Mg₂ScNbO₆ (magnesium scandium niobium oxide) (C2/m) was studied in r²SCAN+D3(BJ) (remark: doubtful), where its electron effective mass equals 0.94 m_e.

ordered Ga₀.₇₅Al₀.₂₅N (P3m1) (-2.4% biaxial strain in the (0001) plane) was studied in DFT-LDA, where its energy relative to the unstrained cell equals 19.43 meV/atom and its mean in-plane stress, positive in tension equals -12.05 GPa.

Within DFT (PBEsol), CsNaLiF₃ (cesium sodium lithium fluoride) (I4mm) is found to have a volume of 15.4 Å³/atom.

Experimentally, MoAs2 (C2) has a volume of 16.77 Å³/atom (diffraction). MoAs2 (C2/m) was studied in r2SCAN meta-GGA, where its volume equals 17.0 Å³/atom.